Calculated properties

crystal & symmetry & theory & remark & result & observed \\
\hline
γ′-TiCo$_3$ & - & PBEsol & doubtful & average v$_F$ 2.421 10⁵ m/s & - \\
tetragonal SiZrO$_4$ & I$\bar{4}$m2 & PBE & - & average volume per atom 11.7 Å³/atom & SiZrO4 (I41/amd): volume 10.94 Å³/atom (diffraction) \\
triclinic ordered W$_{0.75}$Mo$_{0.25}$ & P$\bar{1}$ & PET-OMAD-S (machine-learned potential) & - & average volume per atom 15.6 Å³/atom & - \\
anatase IrO$_2$ & - & r²SCAN & doubtful & c 9.576 Å & - \\